- LaPdIn<sub>2</sub>, (001)-oriented film, about 11 Å thick: DFT-PBEsol computed band gap 0.00 eV
- ZnP2O4H4 (Pmma), neutral P interstitial, 44-atom cell, from the pure elements: rVV10 energy of formation 1.31 eV
- hexagonal La<sub>3</sub>NiIn<sub>3</sub>Ge<sub>2</sub> (P-62m, No. 189): DFT-r2SCAN a 7.553 angstrom, c-axis length 4.441 angstrom, density 7.305 g cm⁻³, average nearest-neighbour interatomic distance 2.929 angstrom, shortest interatomic contact 2.831 angstrom
- SrInP (P4/nmm), (100) surface, 4.3 Å film: DFT-r2SCAN IP 3.61 eV
- trigonal ZrTi<sub>4</sub>S<sub>10</sub> (P-3m1, No. 164), S<sub>Ti</sub><sup>×</sup> center (site 2 of 2), 45-atom cell, from the pure elements: SevenNet-l3i5+D3(BJ) (machine-learned potential) energy of formation 5.30 eV
- tetragonal Pb<sub>3</sub>Sn<sub>2</sub>SeTe<sub>4</sub> (I4/mmm, No. 139): DFT (LDA) (remark: without LO-TO splitting) maximum zone-center phonon frequency (no LO-TO splitting) 118 1/cm
- PuSb (Fm-3m): SevenNet-l3i5 (machine-learned potential) atomic volume 30.7 Å³/atom [experiment: volume 30.39 Å³/atom (diffraction)]
- monoclinic Ti<sub>11</sub>PbAl<sub>4</sub>O<sub>2</sub> (Pm, No. 6), close pair: PET-OMat-S (machine-learned potential) pair binding energy (negative = bound) 0.165 eV
- orthorhombic InGaSb<sub>2</sub> (Pmn2<sub>1</sub>, No. 31), (100) facet, 11.1 Å film: HSEsol IP 4.90 eV
- orthorhombic LaCuO<sub>3</sub> (Ama2, No. 40), (010) facet, 6.3 Å film: vdW-DF3-opt1 (remark: doubtful: it includes the strain energy of another functional's geometry) surface energy 1.15 J/m²
- tetragonal Ir<sub>2</sub>NiO<sub>6</sub> (P4<sub>2</sub>/mnm, No. 136), (001) facet, 9.2 Å film: BEEF-vdW (remark: doubtful) workfunction 5.45 eV
- tetragonal Hf<sub>5</sub>MoRu<sub>4</sub> (P4/mmm, No. 123), (110) facet, 4.5 Å film: DFT-r2SCAN workfunction 3.99 eV
- tetragonal In<sub>4</sub>BiTe<sub>3</sub> (I4/mmm, No. 139), V<sub>In</sub><sup>×</sup> center (next to 1 Bi and 5 Te), 32-atom cell: DFT-r2SCAN DOS near E<sub>F</sub> (about ±0.4 eV) 0.315 states/eV per atom
- monoclinic LaTl<sub>5</sub>Te<sub>4</sub> (C2/m, No. 12): DFT-r2SCAN formation energy from the elements -0.73 eV/atom
- chalcopyrite CuGaSe2 (I-42d): DFT-r2SCAN C44 43.92 GPa, Poisson's ratio ν<sub>H</sub> in the Hill approximation 0.300, aggregate compressional wave velocity V<sub>P</sub> 4.529 km/s, v<sub>t</sub> (polycrystal) 2.419 km/s, θ<sub>D</sub> from the mean sound velocity 287.8 K [experiment: Debye temperature 262 K (calorimetric, specific heat)]
- Hf2Ni2Ga (P4/mbm): DFT-r2SCAN formation energy from the elements -0.57 eV/atom